HoAu4 (I4/m): calculated and measured properties

Volume. Calculations give 19.36 Å³/atom with DFT-PBE, 18.91 Å³/atom with DFT-r2SCAN and 18.81 Å³/atom with vdW-DF3-opt2. In the lab it is 18.48 Å³/atom (diffraction).